DFT results

Q: What does Boltzmann equation in r²SCAN+rVV10 give for ThNiSn in F-43m?
A: The fractional contribution of intermode tunnelling to κph at room temperature from the phonon Boltzmann equation in r2SCAN is 2.00 %, the highest-to-lowest directional ratio of lattice thermal conductivity κl at room temperature obtained by solving the BTE with r2SCAN force constants is 1.00, the 300 K lattice thermal conductivity (LTC) in the lowest-κ direction from r2SCAN Boltzmann transport calculations is 7.04 W/m-K, the mean relative phonon linewidth at room temperature (BTE, r2SCAN) is 1.20 % and the average lattice thermal conductivity at room temperature from the Boltzmann transport equation with r2SCAN is 7.04 W/m-K.

Task: estimate the r2SCAN result for orthorhombic Ca2Rh2Al in Immm.
Answer: magnetization M 0.00 μB/atom

Task: estimate the HSE06 result for SrSn4O9 in P321.
Answer: magnetization M 0.00 μB/atom

Q: What does r2SCAN give for CaLaGe3 in Fmmm?
A: The frequency of the lowest Γ-point optical mode is 65 cm⁻¹ and the maximum phonon frequency ω_max at the Gamma point (no NAC) is 240 cm⁻¹.

Q: What does r²SCAN with the coupling to phonons give for orthorhombic NbMoB in Cmcm?
A: The Sommerfeld constant from r2SCAN with any spin-orbit coupling correction included is 3.47 mJ/(mol K²).

Q: What does r2SCAN give for CrB-type MnB?
A: The atomic volume is 8.3 Å^3/atom.
Measurements on MnB (Pnma) find a volume of 8.59 Å³/atom (300 K, diffraction).

Task: estimate the HSE06 result for BeZnSn2As4 in I-4.
Answer: magnetization M 0.00 μB/atom

Q: What does r2SCAN give for rhombohedral Y2S3 in R-3c?
A: The phononic thermal conductivity κph parallel to the crystallographic a axis at room temperature from the BTE at the r2SCAN level is 5.51 W/m-K, the κph(300 K) parallel to b from the Peierls–Boltzmann equation at the r²SCAN level is 5.51 W/m-K, the κph ∥ c (300 K, BTE, r2SCAN) is 6.62 W/m-K, the mean free path above which phonons carry half of the heat at room temperature (Boltzmann transport, r²SCAN) is 59.2 nm, the direction-averaged phonon thermal conductivity of the isotopically pure crystal at room temperature from the Boltzmann transport equation with r2SCAN is 5.89 W/m-K and the Γ_4ph/Γ_total of heat-carrying phonons at room temperature (r2SCAN, BTE) is 5.3 %.

Q: What does r2SCAN give for orthorhombic CsGeB3O7 in Pna21?
A: The E_form is -2.40 eV per atom.

Q: What does r2SCAN give for monoclinic Zr2RhCu in P21/m?
A: The density is 8.10 g/cm³, the E_hull (compound itself excluded from the hull) is -12 meV per atom, the cohesion energy is 5.71 eV per atom and the D(EF) is 0.55 per eV per atom.

Q: What does r2SCAN give for tetragonal Cu3TaSe4 in I-42m?
A: The high-frequency dielectric constant ε∞ (r2SCAN) is 12.53.

Q: What does r²SCAN+rVV10 give for the (11-20) surface of HoInO3 in P63cm (remark: 4f levels left out)?
A: The VBM depth below vacuum is 6.04 eV.

Task: estimate the phonons at Γ and the response to a field (r²SCAN) result for perovskite LaWN3.
Answer: static relative permittivity supplied to AMSET 73.5 and effective polar phonon energy 68 meV

Task: estimate the G0W0@r²SCAN (with r²SCAN's spin-orbit coupling added) result for monoclinic Sc2GeTe4 in C2/m.
Answer: computed G0W0+SOC direct band gap 1.54 eV and computed minimum direct gap minus fundamental gap from G0W0 with spin-orbit coupling 0.06 eV

Q: What does r2SCAN give for rhombohedral SnAsTe3 in R3m?
A: The hyperbolic bandwidth is 0.00 eV, the C*ab is 5, the perceptual lightness L* is 87, the CIE a* is -2, the CIELAB b* is -5 and the lowest plasma energy ħω_p over all polarisations is 4.22 eV.

Q: What does r2SCAN give for tetragonal CaMg2F6 in P42/mnm?
A: The static relative permittivity is 5.9.